Simulation summary

ordered Mg0.5Cd0.5Te (space group R3m); DFT (LDA); V/N 32.7 Å³ per atom
Cu (space group Fm-3m); DFT (PBEsol); V/N 11.4 Å³ per atom; vs observed: volume 11.81 Å³/atom (diffraction)